Calculated properties

When GaMnBaF7 (C2/c) is calculated with DFT (r2SCAN), the atomic volume is 13 A^3/atom. As measured, it has a volume of 13.45 Å³/atom (293 K, diffraction). We ran RPBE on Ti6N5 (C2/m) and found that its RPBE adsorption energy of O is -2.072 eV.